Computed values

Within revPBE, hexagonal close-packed metallic rhodium(0001) (slab thickness = 4.4 Å) is found to have a workfunction of 4.83 eV. As measured, Rh (fcc, Fm-3m) has a work function of 4.75 eV (polycrystal).
Within GGA-PBE, substitutional nitrogen on the oxygen site (site 2 of 2) in ordered Hf0.5Zr0.5GeO4 (I-4, #82) (substituted fraction x = 1/16) is found to have a calculated max. energy gap near E_F of 2.612 eV and a calculated energy of the lowest unoccupied state relative to the highest occupied state of 0.908 eV.
Ti3CN2 (C2/m, #12) was studied in PET-MAD-S 1.6 (machine-learned potential), where its mean atomic volume equals 9.8 Å³ per atom.
Within GGA-PBE, neutral bismuth on the sodium site in NaBiH6 (R-3, #148) (biaxially strained by -1.5% in the (0001) plane, supercell of 32 atoms, pure-element chemical potentials) (remark: doubtful) is found to have a defect formation energy of 0.73 eV.
The (100) surface of TiAl2 (Cmmm) (5.9 Å film) was studied in r²SCAN, where its average DOS within approximately ±0.2 eV of the Fermi level equals 0.577 states/eV per atom.
ordered PdGe0.5Si0.5(100) (Pmn2_1, #31) (slab thickness = 5.1 Å) was studied in SevenNet-l3i5 (machine-learned potential), where its E_surf equals 0.98 J m⁻².
Ti2RuAl (P4/mmm, #123) was studied in GGA-PBEsol, where its elastic Debye temperature θ_D equals 400.2 K.
In2GaP3(100) (I-4m2, #119) (slab thickness = 4.0 Å) was studied in GGA-PBEsol, where its ionisation energy equals 5.34 eV.
NiAs-type chromium monoantimonide(10-10) (slab thickness = 6.8 Å) was studied in GGA-PBEsol, where its average DOS within approximately ±0.2 eV of the Fermi level equals 0.582 states/eV per atom, its spin polarization near the Fermi level equals 48.72 % and its maximum site-projected spin moment equals 2.965 μ_B.
A neutral tellurium self-interstitial in HfPtSe2Te2 (P3m1, #156) (supercell of 24 atoms) was studied in rVV10, where its average DOS within approximately ±0.4 eV of the Fermi level equals 0.376 states/eV per atom.
ordered In0.6Al0.4As0.8Sb0.1P0.1 (P1, #1) was studied in GGA-PBEsol, where its E_f equals -0.26 eV/atom.
HfTi2N2O(110) (I4mm, #107) (slab thickness = 4.3 Å) was studied in SevenNet-0 (machine-learned potential), where its E_surf equals 1.17 J m⁻².
CoCu2(001) (I4/mmm, #139) (slab thickness = 5.5 Å) was studied in GGA-PBEsol, where its nearest-neighbor distance averaged over all atoms equals 2.459 Å, its vertical distance between the film's topmost and bottommost nuclei equals 3.561 Å and its shortest nearest-neighbor distance equals 2.459 Å.
yttrium hexaboride(111) (Pm-3m, #221) (slab thickness = 9.3 Å) was studied in r²SCAN, where its E_surf equals 1.39 J m⁻².
InGaAlP3(010) (Cm, #8) (slab thickness = 8.0 Å) was studied in HSE06@PBE, where its ionisation energy equals 5.92 eV.
Ga2Al2N3As (Cm, #8) was studied in GGA-PBE, where its average DOS within approximately ±0.4 eV of the Fermi level equals 0.056 states/eV per atom.
cubic lead difluoride(111) (slab thickness = 13.8 Å) was studied in TPSS (remark: doubtful: it includes the strain energy of another functional's geometry), where its E_surf equals 0.17 J m⁻².
Within GGA-PBEsol, dicalcium stannate(010) (Pbam, #55) (slab thickness = 14.5 Å) is found to have an E_vac − E_CBM of 2.41 eV.
The (11-20) surface of Al5P2As3 (R3m) (7.9 Å film) was studied in GGA-PBEsol, where its E_vac − E_CBM equals 4.41 eV.
SiGe2N4 (Fd-3m) was studied in PET-MAD-S 1.6 (machine-learned potential), where its maximum zone-centre vibrational frequency of the computational cell equals 891.2 1/cm and its mixing energy relative to Ge3N4 and Si3N4 in the Fd-3m structure equals 65.16 meV atom⁻¹.
Within GGA-PBEsol, SnPb3S4 (Pm-3m, #221) is found to have a calculated band gap E_g of 0.00 eV.
A neutral antimony monovacancy (site 2 of 3) in a sheet of BiSb3Te6 (supercell of 20 atoms) was studied in AM05 (remark: doubtful), where its workfunction equals 5.00 eV.
Within GGA-PBEsol, a neutral oxygen monovacancy in rutile chromium(IV) oxide (P4_2/mnm, #136) (supercell of 24 atoms) is found to have an average DOS within approximately ±0.4 eV of the Fermi level of 0.359 states/eV per atom, a spin polarization near the Fermi level of 95.22 %, a total magnetic moment per cell of 18 μ_B and a maximum site-projected spin moment of 1.807 μ_B.
Within PBE+D3(BJ), ordered Ga0.5Al0.5P (R3m, #160) is found to have a stiffness matrix element C44 of 44.78 GPa.
tetrapalladium sulfide(001) (P-42_1c, #114) (slab thickness = 5.5 Å) was studied in GGA-PBEsol, where its average DOS within approximately ±0.2 eV of the Fermi level equals 0.810 states/eV per atom.
fluorite-type cobalt disilicide(110) (Fm-3m, #225) (slab thickness = 5.6 Å) was studied in r²SCAN, where its workfunction equals 4.95 eV. In experiments on CoSi2 (Fm-3m), the work function is 4.77 eV (photoemission in ultrahigh vacuum).
Within GGA-PBE, VMoN2(10-10) (P-3m1, #164) (slab thickness = 7.3 Å) is found to have a nearest-neighbor distance averaged over all atoms of 2.033 Å, a vertical distance between the film's topmost and bottommost nuclei of 6.121 Å and a shortest nearest-neighbor distance of 1.973 Å.
WTi3C4 (R-3m, #166) was studied in GGA-PBEsol, where its cell parameter a equals 3.040 Å, its c-axis lattice parameter equals 29.92 Å, its ρ equals 7.812 g/cm^3, its nearest-neighbor distance averaged over all atoms equals 2.148 Å and its shortest nearest-neighbor distance equals 2.140 Å.
Within GGA-PBE, Ti2GeSi3 (C2) is found to have a shortest nearest-neighbor distance of 2.557 Å.
Substitutional arsenic on the selenium site (site 1 of 4) in a sheet of Sn2GeS2Se4 (25% As-doped) was studied in GGA-PBE (remark: doubtful), where its workfunction equals 4.35 eV.
MgZr (R-3m, #166) was studied in WC (remark: doubtful: it includes the strain energy of another functional's geometry), where its E_f equals 0.06 eV/atom.
Within GGA-PBEsol, a neutral sodium monovacancy (site 1 of 4) in Na6Cl5I (Cmmm, #65) (vs. pure elements, 24 atoms/cell) is found to have a defect formation energy of 3.99 eV.